V6RuGa (Pm-3) by r2SCAN -> bulk modulus 212 GPa
In5YLa4 (P4/mmm) by r2SCAN -> permittivity at 633 nm (ε1) -4.7, permittivity at 633 nm (ε2) 22
GdRbCl4 (P2/c) by r2SCAN+rVV10 -> hole mass (at 18° from [101]) 2.5 m_e, hole mass (along b) 4.2 m_e, hole mass (at 17° from [10−1]) 6.8 m_e
RbMnPdCl6 (Cm) by HSE06 -> computed band gap 1.37 eV
InAuY4O (Cmcm) by r2SCAN -> resistivity times mean free path along worst axis 113 ×10⁻¹⁶ Ω m²
Lu4Al2O9 (P21/c) by r2SCAN -> mean Bader basin volume (Lu) 12.0 Å³, mean Bader basin volume (Al) 3.6 Å³, mean Bader basin volume (O) 15.2 Å³
ThSi2 (I41/amd) by r2SCAN -> plasma frequency 5.83 eV, rms Fermi velocity 6.40 ×10⁵ m/s, resistivity times mean free path 9.96 ×10⁻¹⁶ Ω m², lowest plasma frequency 5.48 eV, highest plasma frequency 6.47 eV, resistivity times mean free path along best axis 8.16 ×10⁻¹⁶ Ω m²
Al3Au5Sr2 (Ibam) by r2SCAN -> interband ε2 (3 eV) 5.6, interband ε2 (5 eV) 4.5
Au8Cu2Ge (Immm) by r2SCAN -> resistivity times mean free path along worst axis 16.4 ×10⁻¹⁶ Ω m²
Cr2P3TeO12 (Cc) by r2SCAN+U -> hole mass (at 13° from the normal to the ab plane) 7.7 m_e, hole mass (along b) 23 m_e, hole mass (at 13° from a) 30 m_e
quartz-type GaPO4 by GW (G0W0@r2SCAN) -> computed least direct gap 8.45 eV, quasiparticle weight at valence top 0.81, quasiparticle weight at conduction bottom 0.86, computed band gap with spin-orbit coupling 8.31 eV, computed least direct gap with spin-orbit coupling 8.45 eV; vs measured: band gap 7.1 eV
Rh4Fe3Mg (R-3m) by r2SCAN -> elastic constant (C11) 337 GPa, elastic constant (C12) 124 GPa, elastic constant (C13) 112 GPa, elastic constant (C33) 343 GPa, elastic constant (C44) 93.8 GPa, elastic constant (C14) -12.1 GPa
IrKAsO6 (P312) by HSE06 -> computed least direct gap 1.60 eV
C18H13BrN2O (P-1) by HSE06 -> computed least direct gap 3.74 eV, computed band gap with spin-orbit coupling 3.61 eV
CeIrI (P-3m1) by HSE06 -> computed band gap 0.00 eV
Al15ZrTb4 (R-3m) by r2SCAN -> field gradient Vzz (Zr) 2.49 ×10²¹ V/m², field gradient's asymmetry (Zr) 0.00, quadrupole coupling size (Zr) 10.6 MHz, highest NQR line (Zr) 3.18 MHz